{"compound": "GeSi9C4", "space_group": "Cm", "system": "neutral Si vacancy (site 5 of 9), 42-atom cell, from the pure elements", "method": "r²SCAN", "formation energy [eV]": 1.86}
{"compound": "zinc monoselenide", "experimental value": "band gap = 2.69 eV", "method": "MS2", "calculated E_g [eV]": 1.73}
{"compound": "ordered Zr0.5Ti1.5SO3", "space_group": "C2/m", "method": "GGA-PBE", "average volume per atom [A^3/atom]": 13.1}
{"compound": "MgF2", "space_group": "Imma", "system": "neutral F interstitial, 24-atom cell, F-rich", "method": "SevenNet-l3i5 (machine-learned potential)", "formation energy [eV]": -0.91}
{"compound": "GeSiN2O", "space_group": "Cm", "system": "Bi_Ge defect, x_Bi = 25%", "method": "LAK", "net spin magnetic moment per cell [μ_B]": 1, "largest single-site spin moment (m_max) [μ_B]": 0.297}
{"compound": "SrAg4AsSb", "space_group": "R3m", "method": "r²SCAN", "DOS within ~0.4 eV of E_F [states/eV per atom]": 0.117}
{"compound": "Ti2CrN3", "space_group": "P-3m1", "system": "Sn_Cr defect, sublattice concentration 1/4", "method": "GGA-PBEsol", "DOS within ~0.4 eV of E_F [states/eV per atom]": 0.401, "spin polarisation near the Fermi level [%]": 2.98, "net spin magnetic moment per cell [μ_B]": 7.209, "largest single-site spin moment (m_max) [μ_B]": 2.371}
{"compound": "NiCuAl2", "space_group": "Imm2", "system": "(100) face, 6.9 Å thick layer", "method": "GGA-PBE", "electron work function [eV]": 4.40}
{"compound": "ordered Sn0.5Ge0.5Se0.5Te0.5", "space_group": "R3m", "system": "(11-20) face, 6.3 Å thick layer", "method": "LDA", "electron affinity [eV]": 4.28}
{"compound": "Au6Ag", "space_group": "C2/m", "system": "(001) face, 19.1 Å thick layer", "method": "EAM (force field)", "surface energy σ [J/m^2]": 1.29}
{"compound": "L21 NbNi2Al", "system": "Zr_Nb defect, sublattice concentration 1/8", "method": "WC", "DOS within ~0.4 eV of E_F [states/eV per atom]": 0.701}
{"compound": "orthorhombic perovskite strontium zirconium trioxide", "space_group": "Pnma", "system": "(001) face, 11.5 Å thick layer", "method": "rigid-ion Morse (force field)", "surface energy σ [J/m^2]": 1.86}
{"compound": "Zr2Nb3C2N3", "space_group": "Cm", "method": "GGA-PBEsol", "length of lattice vector a [Å]": 10.50, "unit-cell parameter b [Å]": 3.197, "c [Å]": 7.744, "density ρ [g/cm³]": 7.743, "mean NN distance [Å]": 2.199, "cell angle beta (conventional cell) [deg]": 119.5}
{"compound": "rubidium hexaiodoplatinate(IV)", "space_group": "Fm-3m", "experimental value": "volume = 39.20 Å³/atom (diffraction)", "method": "r²SCAN", "average volume per atom [A^3/atom]": 40.9}
{"compound": "Mo3VS8", "space_group": "P-6m2", "system": "Br_S defect (site 2 of 4), x_Br = 12.5%", "method": "PBE+D3(BJ)", "remark": "doubtful", "DOS within ~0.4 eV of E_F [states/eV per atom]": 0.097}
{"compound": "NbSiC2", "space_group": "P-4m2", "system": "B_C defect, sublattice concentration 1/16", "method": "GGA-PBEsol", "remark": "doubtful", "DOS within ~0.4 eV of E_F [states/eV per atom]": 0.520}